DFT results

Calculations on Sn3O4 (tin oxide) (Pbam, No. 55) with DFT-r2SCAN yield a mean atomic volume of 16.5 Å3/atom.

With DFT-HSE06, we obtain for Cs2SnBr4I2 (I4/mmm, No. 139) a mean atomic volume of 41.6 Å3/atom.

Calculations on Sr3MnSnO7 (strontium manganese tin oxide) (I4mm, No. 107) with DFT-r2SCAN (remark: not the ground state) yield a mean atomic volume of 13.2 Å3/atom.

Calculations on In3P2As (C2, No. 5) with DFT-HSE06 yield a mean atomic volume of 26.6 Å3/atom.

With DFT-PBEsol, we obtain for Cs2MgSnS4 (cesium magnesium tin sulfide) (I-42m, No. 121) a mean atomic volume of 28.9 Å3/atom.

With DFT-HSE06, we obtain for monoclinic AlNbO4 a mean atomic volume of 11.7 Å3/atom.

With MACE-MPA-0 (machine-learned potential), we obtain for Mn2Au10AlIn (I4/mmm) a mean atomic volume of 19.1 Å3/atom.

Calculations on Y2Pt6Si (yttrium platinum silicide) (R-3m, No. 166) with DFT-r2SCAN yield a mean atomic volume of 17.6 Å3/atom.

Calculations on intermetallic Y6Ni3PtAg6 (P-6, No. 174) with DFT-r2SCAN yield a mean atomic volume of 20.7 Å3/atom.

With r2SCAN+D3(BJ), we obtain for Ta3NbSe8 (tantalum niobium selenide) (Imm2, No. 44) a mean atomic volume of 22.3 Å3/atom.

With DFT-PBEsol, we obtain for intermetallic PtCu3 (I4/mmm, No. 139) a mean atomic volume of 12.4 Å3/atom.

Calculations on tetragonal YC2 (I4/mmm, No. 139) with DFT-PBEsol yield a mean atomic volume of 13.5 Å3/atom. When it is measured, the volume is 13.95 Å³/atom (diffraction).

With DFT-PBEsol, we obtain for Co3Ga2Al2 (R-3m) a mean atomic volume of 12.6 Å3/atom.

With DFT-HSE06, we obtain for Sr2HfPbO6 (strontium hafnium lead oxide) (P21/c, No. 14) a mean atomic volume of 14.0 Å3/atom.

With DFT-HSE06, we obtain for Sr2GeNAs (P21/m, No. 11) a mean atomic volume of 23.6 Å3/atom.

With PET-OMAD-S (machine-learned potential), we obtain for TiRh4Al5 (P4/mmm) a mean atomic volume of 13.7 Å3/atom.

With PET-OMat-S (machine-learned potential), we obtain for BaEuH2Cl2 (Imma, No. 74) a mean atomic volume of 21.5 Å3/atom.

With DFT-PBEsol, we obtain for Ga2SiO5 (Cmcm, No. 63) a mean atomic volume of 10.1 Å3/atom.

With DFT-r2SCAN, we obtain for Sc6Zr3SO2 (C2/m) a mean atomic volume of 19.0 Å3/atom.

With CHGNet 0.3.0 (machine-learned potential), we obtain for ZnCd5O6 (zinc cadmium oxide) (P31m, No. 157) a mean atomic volume of 16.2 Å3/atom.

Calculations on intermetallic Lu3Au5 (P-62m, No. 189) with DFT-r2SCAN yield a mean atomic volume of 21.0 Å3/atom.

With PET-OMat-S (machine-learned potential), we obtain for Ag2FeSnS4 (silver iron tin sulfide) (Pmn21, No. 31) (remark: not the ground state) a mean atomic volume of 23.2 Å3/atom. Experiment gives Ag2FeSnS4 (I-42m) a volume of 22.57 Å³/atom (diffraction).

With r2SCAN+D3(BJ)+SOC, we obtain for HfTa2C2 (hafnium tantalum carbide) (Immm, No. 71) a mean atomic volume of 13.5 Å3/atom.

Calculations on FeCo2Ni2 (R-3m) with MEAM (force field) yield a mean atomic volume of 11.2 Å3/atom.

Calculations on Hf4ZrC5 (hafnium zirconium carbide) (I4/mmm, No. 139) with DFT-PBEsol yield a mean atomic volume of 12.3 Å3/atom.

With DFT-PBEsol, we obtain for SiC (Amm2) a mean atomic volume of 10.9 Å3/atom. In experiments on SiC (R3m), the volume is 10.33 Å³/atom (diffraction).

Calculations on intermetallic CaNbIr2Zn (F222, No. 22) with DFT-PBEsol yield a mean atomic volume of 18.7 Å3/atom.

Calculations on BaMnWO6 (barium manganese tungsten oxide) (P312, No. 149) with DFT-HSE06 yield a mean atomic volume of 14.4 Å3/atom.

Calculations on intermetallic Rh3In (Pmmn, No. 59) with PET-MAD-S 1.6 (machine-learned potential) yield a mean atomic volume of 15.0 Å3/atom.

With DFT-r2SCAN, we obtain for intermetallic Pd5Au (Cmmm, No. 65) a mean atomic volume of 15.3 Å3/atom.

With DFT-r2SCAN, we obtain for intermetallic LaPt4CuGa2 (R-3m, No. 166) a mean atomic volume of 17.4 Å3/atom.

With PET-OMAD-S (machine-learned potential), we obtain for intermetallic HfNb3Rh12 (Im-3m, No. 229) a mean atomic volume of 14.3 Å3/atom.